rhombohedral La₂Ag₄ZnGa [R3̄m] was studied in PET-MAD-S 1.6 (machine-learned potential), where its lowest zone-centre optic mode frequency (negative when imaginary) equals 21.30 1/cm.
monoclinic MnNbSn₂ [P2₁] was studied in AM05, where its net magnetic moment μ equals 0.68 Bohr magnetons per atom.
wurtzite magnesium monoxide (in the ZnO lattice) was studied in HSE06, where its calculated bandgap energy equals 5.31 eV. Experimentally, unstrained MgO (Fm-3m) has a band gap of 7.83 eV.
rhombohedral CdCoO₂ [R3m] was studied in PBE (remark: not the ground state), where its net magnetic moment μ equals 0.76 Bohr magnetons per atom.
Within HSE06@PBE, cubic perovskite RbPbCl3 [Pm-3m] (at 2 GPa) is found to have a calculated bandgap energy of 2.24 eV.
cubic Mn₃NiN (manganese nickel nitride) [Pm3̄m] was studied in PET-OMat-S (machine-learned potential), where its enthalpy of formation equals -0.22 eV/atom.
Within LDA, trigonal Sn₂PtS₅Se [P3m1] (+1% strain applied along the [0001] axis) is found to have a calculated bandgap energy of 0.36 eV.
Within PET-MAD-S 1.6 (machine-learned potential), AgAlTe2 [R-3m] is found to have a lowest zone-centre optic mode frequency (negative when imaginary) of 59.96 1/cm.
monoclinic ScGaAl₂N₄ [Pm] was studied in revPBE (remark: doubtful: it includes the strain energy of another functional's geometry), where its enthalpy of formation equals -0.97 eV/atom.
Within PBE, fcc platinum is found to have an incompressibility of 252 GPa. In experiments on Pt (Fm-3m), the bulk modulus is 277 GPa (isothermal).
Within PET-OMat-S (machine-learned potential), SnGeSi4 [Imm2] (-2.25% biaxial strain in the (001) plane, other dimensions held) is found to have a lowest zone-centre optic mode frequency (negative when imaginary) of 70.98 1/cm.
Within SevenNet-l3i5 (machine-learned potential), Mg2PtPd [Fm-3m] (-0.5% uniaxial strain along [111]) is found to have a cell volume per atom of 16.0 A^3/atom.
Within LDA (VWN), tetragonal TiWAgCu [P4mm] is found to have a density of states N(E) averaged over approximately EF ± 0.2 eV of 0.994 states/eV per atom and a mean Fermi velocity ⟨vF⟩ of 2.655 10⁵ m/s.
Within r2SCAN, trigonal Sc₂CS [P3m1] is found to have a conduction-band effective mass of 1.19 m_0.
Tl3SbTe3 [R3m] was studied in PET-MAD-S 1.6 (machine-learned potential), where its cell volume per atom equals 37.3 A^3/atom.
Within PBE, monoclinic PtPdNi₂Si₄ [Pm] is found to have a cell volume per atom of 13.8 A^3/atom.
Within RPBE, TiWAl4 [Amm2] (+2% uniaxial strain along [001]) is found to have a calculated bandgap energy of 0.00 eV.
Within PBEsol, a 2D form of SnSe (stannous selenide) is found to have a calculated lowest direct bandgap of 0.584 eV.
Within PET-OMat-S+D3(BJ) (machine-learned potential), monoclinic BiSbSeTe₂ [Cm] is found to have a modulus of rigidity (Hill average) of 19.64 GPa, a Hill-averaged Young's modulus of 50.01 GPa, a ν (Hill average) of 0.273, a longitudinal sound speed in the polycrystalline material of 2.976 km s⁻¹, an aggregate shear-wave velocity VS of 1.662 km s⁻¹ and an elastic Debye temperature θD of 175.2 K.
Within PBE, B1 chromium(III) nitride (uniaxial strain ∥ [111]: -3%, transverse dimensions constant) (remark: not the ground state; doubtful: the average over energy may be far from the value at the Fermi level itself, and can even change the other way) is found to have a density of states N(E) averaged over approximately EF ± 0.2 eV of 1.181 states/eV per atom.
Within SevenNet-l3i5 (machine-learned potential), tetragonal SrCaFe₂O₆ [P4/mmm] is found to have a C44 of 61.60 GPa.
Within PET-OMAD-S (machine-learned potential), trigonal Ti₃Mo₃C₄Si₂ [P3m1] ((0001) biaxial strain, ε = -0.8%) is found to have a cell volume per atom of 11.6 A^3/atom.
monoclinic ordered Sn₀.₅Si₀.₅O₂ [Pc] ((001) biaxial strain, ε = -1%) was studied in r2SCAN (remark: doubtful), where its mh* (harmonic average over directions) equals 4.875 m_0.
Within AM05, rhombohedral Mg₃Cd₄S₂Se₅ [R3m] is found to have a calculated lowest direct bandgap of 1.083 eV.
Within PBEsol, rhombohedral CoPd [R3̄m] ((101̄0) plane strained biaxially by +1.5%, remaining dimensions unchanged) is found to have a net magnetic moment μ of 1.12 Bohr magnetons per atom. When unstrained CoPd (alloy, Fm-3m) is measured, the saturation moment per atom is 1.165 μB (magnetic induction).
cubic CsBiO₃ [Pm3̄m] was studied in PBEsol (remark: doubtful), where its density of states N(E) averaged over approximately EF ± 0.2 eV equals 0.604 states/eV per atom.
monoclinic Zr₃Nb₃CN₅ [Cm] was studied in PBEsol, where its density of states N(E) averaged over approximately EF ± 0.4 eV equals 0.354 states/eV per atom.
tetragonal ordered CdSe₀.₅Te₀.₅ [P4̄m2] was studied in MACE-MPA-0+D3(BJ) (machine-learned potential) (remark: without LO-TO splitting), where its maximum zone-center phonon frequency (no LO-TO splitting) equals 163 1/cm.
Within PBE, 211 MAX phase Ti₂AlC is found to have a cell volume per atom of 14.0 A^3/atom.
Mn2CoCuSb2 [P-4m2] (+3% biaxial strain in the (100) plane) was studied in PBEsol, where its cell volume per atom equals 17.3 A^3/atom.
Within PBEsol, CuAu-ordered In₀.₅Ga₀.₅Sb (-2% strain applied along the [110] axis) is found to have an average strain perpendicular to the loading direction of 0.701 %.
Within vdW-DF-cx, rhombohedral Pb₄Sb₂S₅Te₂ [R3̄m] (-0.8% strain applied along the [11̄00] axis) is found to have a calculated lowest direct bandgap of 0.262 eV.